First-principles data

| formula | symmetry | system | experimental value | method | result |
|---|---|---|---|---|---|
| anatase TiO2 | I41/amd | - | TiO2 (phase not stated): longitudinal speed of sound 9.26 km/s (298 K); TiO2 (rutile, P42/mnm): Poisson's ratio 0.29 (isotropic polycrystalline average), transverse speed of sound 5.14 km/s (polycrystal), Debye temperature 778 K (295 K, calorimetric, specific heat) | PBEsol | stiffness matrix element C33 194.0 GPa; stiffness matrix element C44 47.13 GPa; Poisson's ratio (Voigt–Reuss–Hill average) 0.362; polycrystalline longitudinal elastic wave velocity vl 8.300 km/s; isotropic aggregate VS 3.857 km/s; Debye temperature derived from elastic moduli 575.8 K |
| GaAlN2 | R-3m | +1.6% uniaxial strain parallel to [0001] | - | PBEsol | stiffness matrix element C33 574.0 GPa; stiffness matrix element C44 133.5 GPa; strain energy per atom 3.935 meV/atom; uniaxial stress σ (positive in tension) 9.034 GPa; Poisson's ratio (Voigt–Reuss–Hill average) 0.208; polycrystalline longitudinal elastic wave velocity vl 8.953 km/s |
| NiS | P63/mmc | cell parameters taken from NiSe | - | PBEsol | stiffness matrix element C33 159.3 GPa; stiffness matrix element C44 -7.81 GPa |
| LiBeAs | P4/nmm | - | - | PBEsol | stiffness matrix element C33 98.64 GPa; stiffness matrix element C44 35.88 GPa; Poisson's ratio (Voigt–Reuss–Hill average) 0.232; polycrystalline longitudinal elastic wave velocity vl 5.455 km/s; isotropic aggregate VS 3.221 km/s; Debye temperature derived from elastic moduli 439.1 K |
| ZnO | - | +1% (0001) biaxial strain | unstrained ZnO (P63mc): C44 42.47 GPa, Poisson's ratio 0.345 (isotropic average of measured elastic constants); unstrained ZnO (hexagonal, P63mc): C33 217 GPa; unstrained ZnO (hexagonal, point group 6mm, P63mc): longitudinal speed of sound 6400 m/s (single crystal, extensional mode) | PBEsol | stiffness matrix element C33 197.6 GPa; stiffness matrix element C44 37.16 GPa; strain energy per atom 1.122 meV/atom; average in-plane normal stress (+ tensile, − compressive) 2.128 GPa; Poisson's ratio (Voigt–Reuss–Hill average) 0.369; polycrystalline longitudinal elastic wave velocity vl 5.850 km/s |
| BeH2 | P42/mnm | - | - | PBEsol | stiffness matrix element C33 255.8 GPa; stiffness matrix element C44 68.63 GPa; Poisson's ratio (Voigt–Reuss–Hill average) 0.188; polycrystalline longitudinal elastic wave velocity vl 12.70 km/s; isotropic aggregate VS 7.869 km/s; Debye temperature derived from elastic moduli 1458 K |
| NiSb | P63/mmc | cell parameters taken from NiAs | - | PBEsol | stiffness matrix element C33 384.1 GPa; stiffness matrix element C44 166.5 GPa; maximum site-projected spin moment 0.000 μB; Poisson's ratio (Voigt–Reuss–Hill average) 0.370; polycrystalline longitudinal elastic wave velocity vl 6.269 km/s; isotropic aggregate VS 2.844 km/s |
| KYS2 | R-3m | -0.75% (0001) biaxial strain | - | PBEsol | stiffness matrix element C33 81.00 GPa; stiffness matrix element C44 29.53 GPa; average in-plane normal stress (+ tensile, − compressive) -0.811 GPa; Poisson's ratio (Voigt–Reuss–Hill average) 0.241; polycrystalline longitudinal elastic wave velocity vl 5.288 km/s; isotropic aggregate VS 3.087 km/s |
| InGaN2 | R-3m | - | - | PBEsol | stiffness matrix element C33 413.6 GPa; stiffness matrix element C44 107.5 GPa; Poisson's ratio (Voigt–Reuss–Hill average) 0.301; polycrystalline longitudinal elastic wave velocity vl 6.324 km/s; isotropic aggregate VS 3.372 km/s; Debye temperature derived from elastic moduli 504.6 K |
| LaNi2P2 | I4/mmm | - | Debye temperature 426 K (ThCr2Si2-type body-centred tetragonal, ceramic, calorimetric, low-temperature heat capacity) | PBEsol | stiffness matrix element C33 182.9 GPa; stiffness matrix element C44 110.5 GPa; Poisson's ratio (Voigt–Reuss–Hill average) 0.244; polycrystalline longitudinal elastic wave velocity vl 5.985 km/s; isotropic aggregate VS 3.482 km/s; Debye temperature derived from elastic moduli 467.2 K |
| HfVMoC2 | R3m | - | - | r²SCAN | stiffness matrix element C33 461.6 GPa; stiffness matrix element C44 120.7 GPa; direction-averaged Drude plasma frequency 3.910 eV; free-carrier plasma energy in the ab plane 3.963 eV; c-axis Drude plasma frequency 3.801 eV; bulk resistivity × MFP, directional mean 17.15 10⁻¹⁶ Ω m² |
| PtCuAl2 | P3m1 | - | - | r²SCAN | stiffness matrix element C33 275.1 GPa; stiffness matrix element C44 45.41 GPa; direction-averaged Drude plasma frequency 6.544 eV; free-carrier plasma energy in the ab plane 6.196 eV; c-axis Drude plasma frequency 7.189 eV; Poisson's ratio (Voigt–Reuss–Hill average) 0.348 |
| WGeSi | P4/nmm | - | - | PBEsol | stiffness matrix element C33 441.1 GPa; stiffness matrix element C44 182.1 GPa; direction-averaged Drude plasma frequency 2.779 eV; free-carrier plasma energy in the ab plane 2.582 eV; c-axis Drude plasma frequency 3.136 eV; bulk resistivity × MFP, directional mean 42.51 10⁻¹⁶ Ω m² |
| Al2PAs | P3m1 | - | - | PBEsol | stiffness matrix element C33 159.3 GPa; stiffness matrix element C44 33.41 GPa; Poisson's ratio (Voigt–Reuss–Hill average) 0.279; empirical-model Hv 6.212 GPa; polycrystalline longitudinal elastic wave velocity vl 6.608 km/s; isotropic aggregate VS 3.661 km/s |
| ZrTiO4 | I41/amd | - | - | PBEsol | stiffness matrix element C33 371.4 GPa; stiffness matrix element C44 31.46 GPa; Poisson's ratio (Voigt–Reuss–Hill average) 0.374; polycrystalline longitudinal elastic wave velocity vl 7.709 km/s; isotropic aggregate VS 3.453 km/s; Debye temperature derived from elastic moduli 503.8 K |
| Ta2NbCN2 | P-6m2 | - | - | PBEsol | stiffness matrix element C33 839.4 GPa; stiffness matrix element C44 194.2 GPa; direction-averaged Drude plasma frequency 3.963 eV; free-carrier plasma energy in the ab plane 4.619 eV; c-axis Drude plasma frequency 2.108 eV; bulk resistivity × MFP, directional mean 13.79 10⁻¹⁶ Ω m² |